Simulation summary

## iron(II) fluoride (P4₂/mnm, No. 136)
DFT-PBEsol results
remark: not the ground state; doubtful: differences from other cells or methods may come from unequal k-meshes, smearings or other settings
elastic modulus C44: 32.27 GPa
Poisson's ratio from the Hill-averaged bulk and shear moduli: 0.357
aggregate compressional wave velocity VP: 6.010 km s⁻¹
S-wave velocity of the polycrystalline material: 2.837 km s⁻¹
Debye temperature from elastic wave velocities: 418.3 K
experimental value: Debye temperature = 298 K (powder, bulk sample, from Mössbauer data, Mössbauer spectroscopy)

## L12 TiZn₃
DFT-PBEsol results
density of states N(E) averaged over approximately EF ± 0.2 eV: 0.769 states/eV per atom
mean magnitude of the group velocity on the Fermi surface: 3.657 10⁵ m/s

## Hf3NbO8 (Pm-3m), at 4.5 GPa
LDA (VWN) results
remark: doubtful: the average over energy may be far from the value at the Fermi level itself, and can even change the other way
density of states N(E) averaged over approximately EF ± 0.4 eV: 0.323 states/eV per atom

## titanium dioxide (Cmc2₁, No. 36)
MACE-MPA-0 (machine-learned potential) results
cell volume per atom: 25 Å^3/atom
experimental value: TiO2 (P42/mnm): volume = 10.40 Å³/atom (diffraction)